Simulation summary

Formula, Space group, Functional, V/N [Å3/atom], experimental value
Ni₂₀Cd₉, "P321, #150", r²SCAN, 14.0, -
CoAl₂, "Fm3̄m, #225", r²SCAN, 14.8, -
BaIn₄Te₇, "P4/mbm, #127", r2SCAN+rVV10, 32.6, -
LuSAG (Lu₃Sc₂Al₃O₁₂), -, r²SCAN, 11.4, -
YIrH₆, "R3̄m, #166", r²SCAN, 8.4, -
B2 FeCo, "Pm3̄m, #221", r²SCAN, 11.4, volume = 11.66 Å³/atom (diffraction)
In₂BrCl₂, "P4/mmm, #123", r2SCAN+rVV10, 31.4, -
PtI₂, "R3̄, #148", HSE06+D3, 30.6, -
TiNi₂Ga₂, "P3̄m1, #164", r²SCAN, 13.9, -
CuPd₃O₄, "Pmna, #53", HSE06, 12.0, -
Na₂SbAsSeS₃, "P1, #1", r2SCAN+rVV10, 24.4, -
Sc₂ZnC₂, "I4/mmm, #139", r²SCAN, 13.8, -
Ba₄Al₄Ge₃Si, "P6₃/mmc, #194", r2SCAN+rVV10, 27.9, -
MgB₂O₄, "R3̄, #148", r²SCAN, 8.3, -
CuHg3GaTe5, C2221, r2SCAN+rVV10, 31.4, -
LuHO, "Pnma, #62", r²SCAN, 11.6, -
(SF₃)(BF₄), "P2₁3, #198", r2SCAN+rVV10, 18.7, (SF3)(BF4) (Pnma): volume = 13.77 Å³/atom (diffraction)
KBa2AlTe4, Pnma, r2SCAN+rVV10, 37.2, -
Be₄Sc₂CO₂N₂, "I4/mmm, #139", r²SCAN, 8.9, -
PrOs2Si2, I4/mmm, r²SCAN, 17.6, volume = 17.20 Å³/atom (diffraction)
Ta9Ir8AuGa2Ge7, Imm2, r²SCAN, 18.0, -
Pt₃Se₄, "R3̄m, #166", r2SCAN+D4, 20.1, -
NaMo₂N₃, "P6₃/mmc, #194", r2SCAN+rVV10, 10.4, -
ordered In₀.₂Al₀.₈N, "I4̄m2, #119", r²SCAN, 11.3, -
KLaP₂Se₆, "P2₁/c, #14", r2SCAN+rVV10, 27.0, -
Cs₂NaNi₃RhTe₆, "R3̄m, #166", r²SCAN, 29.4, -
BeTaNF₄, "P4/nmm, #129", r2SCANh, 12.3, -
Ba₃N₂, "R3̄c, #167", r2SCAN+rVV10, 26.0, -
LaTaO4, Pna21, r²SCAN, 13.7, LaTaO4 (Cmc21): volume = 13.72 Å³/atom (diffraction)
Ge₂TeO₆, "P3̄1m, #162", r2SCAN+rVV10, 10.9, -
KLuMg₄S₆, "R3̄m, #166", HSE06, 23.6, -
Cu₂MgGeO₄, "P2/m, #10", PBEsol, 10.9, -